We ran DFT-HSE06 on Ti3Ir (space group Immm) and found that its lowest q = 0 optical phonon frequency ν_opt (minus sign if imaginary) is 154.6 1/cm.

When tetragonal strontium manganese zinc arsenide SrMnZnAs (space group P4/nmm) is calculated with DFT-HSE06 (remark: doubtful), the lowest q = 0 optical phonon frequency ν_opt (minus sign if imaginary) is 32.97 1/cm.

When triclinic C10H6Cl2N2S2 (space group P-1) (at 2 gigapascals) is calculated with r²SCAN+rVV10, the m_e* is 0.79 m_e.

We ran PET-OMat-S (machine-learned potential) on rhombohedral La4AsTe3 (space group R-3m) and found that its B_0 is 55 GPa.

We ran PET-OMat-S (machine-learned potential) on wurtzite lithium bromide (space group P63mc) (at 1.5 gigapascals) and found that its average volume per atom is 23.9 A^3/atom. When LiBr (Fm-3m) at ambient pressure is measured, the volume is 20.81 Å³/atom (diffraction).

When Sc8AsPBi6 (space group Immm) is calculated with DFT-r2SCAN, the DOS within ~0.4 eV of E_F is 0.213 states/eV per atom.

When monoclinic Fe-Co-Pd compound Fe3Co4Pd (space group Pm) is calculated with DFT-PBEsol, the average volume per atom is 11.4 A^3/atom.

When trigonal RaMnTeO6 (space group P312) is calculated with DFT-HSE06, the maximum spin magnetic moment on a single atom is 2.938 Bohr magnetons.

When Pb2LaTaO6 (space group C2/m) is calculated with HSE06+BSE, the n at 589 nm including e–h interaction is 2.522.

When trigonal lead magnesium chloride PbMg2Cl6 (space group P-31m) is calculated with MACE-MPA-0 (machine-learned potential) (remark: without LO-TO splitting), the ω_max(Γ) is 253 1/cm.

When Y2CoIr2Rh (space group C2/m) is calculated with DFT-r2SCAN, the average volume per atom is 17.0 A^3/atom.

We ran DFT-PBEsol on trigonal CdZn5Se4Te2 (space group P31m) (lattice fixed to that of MgZn5Se4Te2) and found that its reciprocal of the direction-averaged inverse hole effective mass is 0.227 m_e.

When trigonal Ir-Cu-Ag compound IrCu4Ag (space group P3m1) is calculated with AM05 (remark: doubtful: the average over energy may be far from the value at the Fermi level itself, and can even change the other way), the DOS within ~0.2 eV of E_F is 0.535 states/eV per atom.

We ran rVV10 on triclinic C10F22 (space group P-1) (remark: doubtful) and found that its reciprocal of the direction-averaged inverse hole effective mass is 4.496 m_e.

We ran DFT-HSE06 on orthorhombic Al3BAs3Sb (space group Amm2) (uniaxial [001] strain of -3%) and found that its calculated VBM–CBM gap is 1.38 eV.

When Zr2SnC MAX phase (space group P63/mmc) is calculated with DFT-PBEsol, the C33 is 253.9 GPa, the C44 is 97.90 GPa, the Poisson's ratio ν_H in the Hill approximation is 0.234, the speed of sound (longitudinal, polycrystalline) is 5.939 km s⁻¹, the transverse sound velocity v_t of the polycrystalline aggregate is 3.498 km s⁻¹ and the θ_D from the mean sound velocity is 443.8 K.

When orthorhombic Mo-Ni-Al compound Mo5Ni6Al (space group Immm) (lattice fixed to that of Fe5Ni6Al) is calculated with HSE03, the calculated VBM–CBM gap is 0.00 eV.

We ran DD-r²SCANH on orthorhombic cesium mercury aluminum telluride CsHg2AlTe4 (space group I222) and found that its calculated VBM–CBM gap is 2.40 eV.

We ran r²SCAN+D4 on cubic carbon dioxide (CO2) (space group Pa-3) and found that its ΔH_f is -1.41 eV per atom.

When orthorhombic strontium lead hafnium oxide SrPb2Hf3O9 (space group Cmmm) is calculated with DFT-r2SCAN, the m_e* is 0.57 m_e.

When tetragonal Pd-Cu compound Pd5Cu4 (space group I4/mmm) is calculated with DFT-PBEsol, the DOS within ~0.2 eV of E_F is 0.796 states/eV per atom, the Voigt–Reuss–Hill shear modulus is 55.83 GPa, the Young's modulus E in the Hill approximation is 152.4 GPa, the C11 is 281.8 GPa, the C12 is 115.1 GPa and the C13 is 170.0 GPa.

When monoclinic SeOI2 (space group P21/c) (at 1 gigapascals) is calculated with r²SCAN-L, the reciprocal of the direction-averaged inverse hole effective mass is 1.251 m_e.

We ran DFT-r2SCAN on hexagonal Nb-Mo-Co-Al compound Nb3MoCo3Al (space group P-6m2) and found that its DOS within ~0.2 eV of E_F is 0.800 states/eV per atom.

When triclinic strontium hafnium vanadium oxide Sr2HfVO6 (space group P-1) is calculated with PBE+U, the calculated gap between occupied and unoccupied bands at the sampled k-points (may overestimate the band gap, reported as 0 below 0.1 eV) is 1.43 eV.